Computed values

[HSE] Si3Ge2Sn (space group Imm2): calculated energy gap = 0.9 eV
[r²SCAN] GeSi2 (space group I-4m2): average volume per atom = 21 Å3/atom
[revPBE] PtS2 (platinum disulfide) (space group Pnnm), (001)-oriented surface, film thickness 5.5 Å: surface energy = 0.3 J/m2
[GGA-PBE] TaW (010) surface (space group Imma), film thickness 4.6 Å: surface energy = 2.8 J/m2
[PBE+D3(BJ)] P4Te3 (space group R-3m): a = 3.800 angstrom, c lattice constant = 35.92 angstrom
[GGA-PBE] GeSi3 (space group Cm): a = 14.56 angstrom, cell parameter along the b axis = 3.904 angstrom, c lattice constant = 6.756 angstrom, cell angle beta (conventional cell) = 117.7 degrees
[GGA-PBEsol] NaLi3H4 (space group Pm-3m) (remark: doubtful): harmonic mean of the directional hole effective masses = 0.641 m_0
[r2SCAN+D3(BJ)] O1-CoO2 (space group P-3m1), sheet, 1 layer: density of states within about 0.2 eV of the Fermi energy = 0.657 states/eV per atom, spin polarization ratio near the Fermi energy = -99.97 %, largest atomic spin magnetic moment = 0.733 μB
[revPBE] GaAl5As2P4 (space group Cm), point defect Te_P (site 2 of 4), site fraction 1/12: density of states within about 0.4 eV of the Fermi energy = 0.202 states/eV per atom
[GGA-PBE] CdS (cadmium sulphide) (space group P63mc), (10-10)-oriented surface, film thickness 7.3 Å: average nearest-neighbor distance = 2.465 angstrom, film thickness (nucleus to nucleus) = 6.691 angstrom, shortest interatomic distance d_min = 2.410 angstrom
[r2SCAN+D3(BJ)] ThTe3 (thorium tritelluride) (space group P21/m), ultrathin sheet, 1-layer: average nearest-neighbor distance = 2.976 angstrom, z_max − z_min of the atomic positions = 7.025 angstrom, a = 4.413 angstrom, cell parameter along the b axis = 6.263 angstrom
[rSCAN] TiVGe4 (110) surface (space group F222), film thickness 6.5 Å: work function Φ = 4.5 eV
[GGA-PBEsol] TiW (100) surface (space group Cmmm), film thickness 11.0 Å: surface energy = 2.9 J/m2
[GGA-PBEsol] SnHfO4 (100) surface (space group Cmmm), film thickness 6.8 Å: calculated energy gap = 1.8 eV
[GFN1-xTB (tight binding)] InGa2AsP2 (space group Cc): K0 = 68 GPa
[GGA-PBEsol] MgZnAl4O8 (space group F-43m), neutral O vacancy (next to 3 Al and 1 Mg), 28-atom cell, from the pure elements (remark: doubtful): formation energy E_f = 6.8 eV
[HSEsol] ε-iron monosilicide (001) surface, film thickness 4.5 Å (remark: doubtful): ionization potential = 4.9 eV
[PBE+D3] In4TeSe2S (space group P3m1), point defect P_S, site fraction 1/4: calculated gap between the highest occupied and lowest unoccupied levels = 0.000 eV
[HSE06@PBE] Ga2PAs (110) surface (space group Pmc21), film thickness 6.9 Å: calculated energy gap = 2.0 eV [experiment: bulk Ga2PAs (alloy, F-43m): band gap 2.0 eV (300 K)]
[MS2] Sn3GeSi2N8 (space group Pm), neutral point defect Si_Sn (site 2 of 3), supercell size: 28 atoms, reference: pure elements (remark: doubtful: it includes the strain energy of another functional's geometry): formation energy E_f = -2.4 eV
[HSE06@PBE] SnGeO4 (space group Pmn21), (100) surface, 4.6 Å film: ionization potential = 8.2 eV
[PET-OMAD-S (machine-learned potential)] In3Ga2PAs4 (space group Imm2): average volume per atom = 25 Å3/atom
[revPBE+D3(BJ)] CdZnSe2 (space group R3m), (11-20) surface, 8.4 Å film: EA = 3.9 eV
[GGA-PBE] Cs2ClBr (space group R-3m): εs = 6